DFT results

Crystal, Symmetry, Method, Bulk elastic modulus [GPa], experiment
Ba2MgMoO6, Fm-3m, r2SCAN+rVV10, 140, -
Li5Pt, P6/mmm, r²SCAN, 34, -
KBa4Nb3S12, P1, r²SCAN, 22, -
LiNO2, Imm2, r²SCAN, 42, -
Na24BeTe7F12, Amm2, r²SCAN, 35, -
Li2NiZnGa2, P-3m1, r²SCAN, 82, -
RbSrI3, R-3, r2SCAN+rVV10, 12, -
Tm2Zn17, R-3m, r²SCAN, 98, -
Ba2NF, R-3m, r2SCAN+rVV10, 56, -
H-lanthanum borate, P21/m, r²SCAN, 110, -
wurtzite LiF, P63mc, r²SCAN, 58, LiF (Fm-3m): bulk modulus 66.7 GPa (length change)
Sm2CoAlO6, P21/c, r2SCAN+U, 203, -
ErNb4C5, I4/m, r²SCAN, 273, -
NaZr3N4, Pm-3m, r²SCAN, 232, -
LuSCl, Pmmn, r2SCAN+rVV10, 32, -
double perovskite Ca2ScTaO6, -, r²SCAN, 169, -
Lu2Ni3B6, Cmmm, r²SCAN, 205, -
Tl2Ba3I8, C2, r2SCAN+rVV10, 19, -
YbNbN2, R-3m, r²SCAN, 234, -
Ba2Mg2SeS3, C2/m, r2SCAN+rVV10, 47, -
potassium hexachlorotantalate(V), R-3, r2SCAN+rVV10, 14, -
NaInTe2, I-42d, r2SCAN+rVV10, 20, -
Sr3H3I2Br, Cmme, r2SCAN+rVV10, 22, -
Tb3As2S, Immm, r²SCAN, 88, -
ScGaO3, R3c, r²SCAN, 194, -
NiSiP2, P-4m2, r²SCAN, 118, -
L10 iron platinum, P4/mmm, r²SCAN, 218, "FePt (L1_0 tetragonal, P4/mmm): bulk modulus 231 GPa (300 K, high-pressure synchrotron powder XRD)"